* monoclinic SSe3TaW (Pm), biaxial ε_∥ = +1.5%, (001) plane: HISS+SOC theoretical band gap 0.00 eV
* tetragonal HgKNaTe2 (I-4m2): PBEsol volume 32.3 Å³ per atom
* rhombohedral CSiSnTi (R3m): r2SCAN density of states within about 0.2 eV of the Fermi level 0.680 states/eV per atom, mean Fermi velocity 2.864 10⁵ m/s, spin polarisation near the Fermi level 48.45 %, largest spin moment on one atom 1.250 μB
* MnO (Cmc21): r2SCAN highest zone-centre vibration of the computed cell 498.6 cm⁻¹, largest spin moment on one atom 4.079 μB [measured: MnO (Fm-3m): ordered moment = 4.79 μB (for Mn)]
* Ca5B3O9F (Cm), +1.5% uniaxial strain along [010]: r2SCAN volume 12.7 Å³ per atom [measured: unstrained Ca5B3O9F (Cm): volume = 12.59 Å³/atom (diffraction)]
* Pt2CuIn (P4/mmm): PBEsol energy of formation -0.37 eV per atom
* hexagonal PdPt (P-6m2): LDA resistivity times mean free path, ρλ (in the basal plane) 3.855 10⁻¹⁶ Ω m², resistivity times mean free path, ρλ (along c) 7.853 10⁻¹⁶ Ω m²
* monoclinic ordered Al0.25Ga0.75N (Cm): r2SCAN mean distance from Al to its 4 nearest neighbours 1.900 Å, mean distance from Ga to its 4 nearest neighbours 1.948 Å
* cotunnite (Cl2Pb) (Pnma), P = 2 GPa: HSE06 theoretical smallest direct gap 5.055 eV [measured: Cl2Pb (orthorhombic, Pnma) at ambient pressure: band gap = 4.88 eV (298 K)]
* 1T-Se2Sn, P = 1 GPa: r²SCAN+rVV10+SOC volume 25.5 Å³ per atom [measured: Se2Sn (P-3m1) at ambient pressure: volume = 25.74 Å³/atom (diffraction)]
* rhombohedral Al4As4CdS (R3m), biaxial ε_∥ = -0.75%, (0001) plane: PBEsol volume 23.0 Å³ per atom
* monoclinic S3Ti (P2_1/m): HSE06+D3(BJ) theoretical band gap 1.06 eV [measured: band gap = 1.3 eV]
* tetragonal GePd5Sn (P4/mmm): HSE06 density of states within about 0.2 eV of the Fermi level 0.138 states/eV per atom
* tetragonal AgAu2Cd (P4/mmm): HSE06 volume 18.2 Å³ per atom
* CsCoS2 (Immm), -2.4% uniaxial strain along [001]: HSE06 largest spin moment on one atom 2.750 μB, energy relative to the unstrained cell 1.032 meV/atom, uniaxial stress, positive in tension -0.461 GPa
* hexagonal AlN2SiTi4 (P-6m2): r2SCAN lattice constant a 2.974 Å, lattice constant c 13.21 Å, density 4.505 g/cm³, mean distance to the nearest neighbour 2.242 Å